{"formula": "MgTe", "sg": "Pmmn", "measured": "MgTe (P63mc): volume 33.00 Å³/atom (diffraction)", "xc": "r2SCAN", "volume per atom [Å^3/atom]": 36.1}
{"formula": "In3Al3P2Sb4", "sg": "P3m1", "case": "at p = 1.5 GPa", "xc": "PET-OMAD-S (machine-learned potential)", "volume per atom [Å^3/atom]": 27.9}